Calculated properties

Task: estimate the G₀W₀@r²SCAN, before the exciton result for Ag2 Be1 Ge1 S4 (space group #82).
Answer: calculated QP gap E$_{g}$ (G₀W₀, no e–h interaction) 2.78 eV

Q: What does r²SCAN+U give for Co1 Cu2 O5 Si1 (space group #4)?
A: The density is 4.92 g/cm³ and the formation energy ΔE$_{cp}$ relative to the most competing phases is 167 meV per atom.

Task: estimate the r²SCAN+rVV10 result for Ge2 O3 Sr1 (space group #63).
Answer: heat of formation -1.94 eV/atom

Q: What does G₀W₀@PBEsol give for 2H-NbSe$_{2}$ (start: PBEsol)?
A: The Z(E$_{F}$) from PBEsol-based G0W0 is 0.63, the G0W0 band narrowing at the Fermi level (PBEsol starting point) is -29 % and the width of the occupied bands in PBEsol-based single-shot GW is 5.51 eV.

Task: estimate the Boltzmann equation in r²SCAN result for Al1 O3 Sc1 (space group #185).
Answer: off-diagonal fraction κ$_{OD}$/κ$_{L}$ at 300 K (BTE, r2SCAN) 5.71 %, lattice thermal conductivity anisotropy ratio κ$_{max}$/κ$_{min}$ at 300 K (BTE, r2SCAN) 1.05, lattice thermal conductivity along the least conductive direction at 300 K (BTE, r2SCAN) 17.29 W m⁻¹ K⁻¹, mean relative spectral width of the phonon modes at 300 K from Boltzmann transport theory at the r²SCAN level 1.29 % and r2SCAN direction-averaged lattice thermal conductivity κ$_{L}$ at 300 K 17.6 W m⁻¹ K⁻¹

Q: What does r²SCAN with the coupling to phonons give for NdPt2B (space group P6222)?
A: The r2SCAN Sommerfeld coefficient is 3.01 mJ/(mol K²).

Q: What does r2SCAN give for AuCu3-type MgPd$_{3}$?
A: The heat of formation is -0.46 eV/atom.

Q: What does r2SCAN give for YRhGa3Ge (space group I4/mmm) (no spin)?
A: The heat of formation is -0.53 eV/atom.

Task: estimate the strained cells' stresses (r²SCAN+rVV10) result for Hf1 Pb1 S3 (space group #62) (temperature: 300, carriers: holes, doping: 19).
Answer: longitudinal elastic modulus (AMSET input) 72 GPa

Q: What does HSE06 give for Rb2CdO2 (space group Pbcn)?
A: The calculated minimum vertical gap between the valence and conduction bands is 2.71 eV.

Q: What does r²SCAN, for the best-conducting or the mean polarisation give for TaNb3C4 (space group Cmmm) (remark: above a zero of ε1 at 2.41 eV that is too damped to count)?
A: The lowest plasmon energy (best-conducting or mean polarization) is 18.04 eV.

Q: What does r2SCAN give for Na2 O13 Ti6 (space group #12)?
A: The average volume per atom is 12.2 Å3/atom.
As measured, it has a volume of 12.20 Å³/atom (diffraction).

Q: What does r²SCAN+rVV10 give for BeSnP2 (space group I-42d)?
A: The density is 3.99 g/cm³, the formation energy ΔE$_{cp}$ relative to the most competing phases is 0 meV per atom and the cohesive energy is 3.91 eV/atom.

Task: estimate the PBEsol result for Mo1 Sc2 (space group #139).
Answer: K$_{0}$ 76 GPa

Q: What does r²SCAN+DMFT at 600 K with a fixed double counting give for B4 Cr3 Mn2 Ti1 (space group #38) (double counting: fixed, bands: r2scan, kelvin: 600, wavelength: 5000)?
A: The paramagnetic gap from the DMFT optics calculation is 0.0 eV, the DMFT-calculated reflectivity R at λ = 5000 nm is 87 %, the optical absorption coefficient α at λ = 5000 nm (DMFT) is 33.2 per μm, the DMFT optical conductivity integrated up to 0.5 eV, normalized to the band-structure value is 89 %, the flat-surface solar absorptivity calculated by DMFT is 39.7 % and the DMFT luminous transmittance of a 10 nm thick metallic film is 19 %.

Task: estimate the r2SCAN result for Co1 Gd1 Ru1 (space group #74).
Answer: heat of formation -0.20 eV/atom